- alpha-quartz SiO₂ in P3₁21, biaxially strained by +1% in the (0001) plane: GW (G0W0 from PBEsol) theoretical band gap 8.79 eV [measured: unstrained SiO2 (quartz, P3121): band gap 9.0 eV (approximate)]
- GaAs (gallium arsenide), +1.5% [001] uniaxial strain: GFN1-xTB (tight binding) energy relative to the unstrained cell 0.917 meV/atom, uniaxial stress, positive in tension 0.838 GPa
- Cd2HgSeTe2 in I-4m2: DFT-r2SCAN hole mass (harmonic mean over directions) 0.096 m_e
- antifluorite Na₂Te: r2SCAN+D3(BJ) mean electron mass 0.24 electron masses
- GaBAs₂ in P-4m2, -3.6% [110] uniaxial strain: DFT-PBEsol transverse speed of sound in a polycrystal 3.469 km/s, elastic Debye temperature 440.2 K
- Li in Fm-3m: AM05 density of states within about 0.2 eV of the Fermi level 0.495 states/eV per atom, mean Fermi velocity 7.980 10⁵ m/s, Drude plasma energy (mean over directions) 6.667 eV, resistivity times mean free path, ρλ (mean over directions) 9.367 10⁻¹⁶ Ω m² [measured: Li (Im-3m): plasma energy 6.4 eV (by fitting optical data)]
- NaCl-type CdTe: DFT-PBEsol transverse speed of sound in a polycrystal 1.720 km/s, elastic Debye temperature 191.2 K [measured: CdTe (phase not stated): Debye temperature 158 K (bulk value); CdTe (zincblende, F-43m): transverse speed of sound 1.7 km/s (300 K)]
- ordered Sn₀.₂₅Si₀.₇₅O₂ in Immm: DFT (LDA) volume 8.7 Å³ per atom
- ordered Sc₀.₅Al₀.₅N in P-4m2, lattice parameters set to GaAlN₂ values: GW (G0W0 from PBE) theoretical band gap 3.06 eV
- Zr₂Mo₂CN in I-4m2, lattice parameters set to Ti₂Mo₂CN values: DFT-r2SCAN resistivity times mean free path, ρλ (along c) 18.63 10⁻¹⁶ Ω m²
- W-Ru-In compound WRu₂In in Fm-3m, lattice parameters set to WRu₂Al values: DFT-PBEsol density of states within about 0.2 eV of the Fermi level 1.050 states/eV per atom, mean Fermi velocity 2.424 10⁵ m/s, elastic constant C11 371.8 GPa, elastic constant C12 393.8 GPa, elastic constant C44 133.3 GPa
- NiAsS in P2₁3: DFT-PBEsol (remark: without LO-TO splitting) top optical phonon 329 cm⁻¹
- CsCl-type MgPd, biaxially strained by +2% in the (001) plane: DFT-PBEsol resistivity times mean free path, ρλ (along c) 15.46 10⁻¹⁶ Ω m², mean in-plane stress, positive in tension 0.147 GPa
- Cu: DFT-PBEsol highest zone-centre vibration of the computed cell 256.7 cm⁻¹, Poisson's ratio (Hill average) 0.341, longitudinal speed of sound in a polycrystal 5.128 km/s, transverse speed of sound in a polycrystal 2.522 km/s, elastic Debye temperature 375.1 K [measured: Poisson's ratio 0.36 (>99.95% purity), longitudinal speed of sound 5.01 km/s (approximate), transverse speed of sound 2325 m/s (fcc), Debye temperature 343 K (calorimetric, low temperature)]
- CdZn₂S₂Se in I-4m2: PET-OMat-S (machine-learned potential) bulk modulus 58 GPa
- cubic BaF₂: r2SCAN+rVV10 (remark: without LO-TO splitting) top optical phonon 248 cm⁻¹ [measured: highest zone-centre phonon 240.9 cm⁻¹ (fluorite, single crystal, 300 K, Raman spectroscopy)]
- ordered Cs₀.₅Rb₀.₅F in P4/mmm: DFT-PBEsol bulk modulus 27 GPa
- V-Cr compound V₃Cr in Fm-3m: DFT (LDA) (remark: doubtful) energy of mixing from V and Cr in the Im-3m structure -32.19 meV/atom
- L1₁-ordered PtCu, biaxially strained by +3% in the (0001) plane: DFT-PBE (remark: without LO-TO splitting) top optical phonon 239 cm⁻¹
- rock-salt NaI: DFT-PBE volume 34.9 Å³ per atom [measured: volume 33.90 Å³/atom (diffraction)]
- rock-salt CaTe, at 4 GPa: GW (G0W0 from PBE) theoretical band gap 2.40 eV [measured: CaTe (Fm-3m) at ambient pressure: optical gap 4.1 eV]
- Y2Si in R-3m: DFT-PBEsol volume 28.6 Å³ per atom
- AlB2-type TaB₂ in P6/mmm: DFT-PBE volume 9.2 Å³ per atom [measured: volume 8.90 Å³/atom (diffraction)]
- ZnGeO₃ in R-3c: HSE06@PBE theoretical band gap 3.36 eV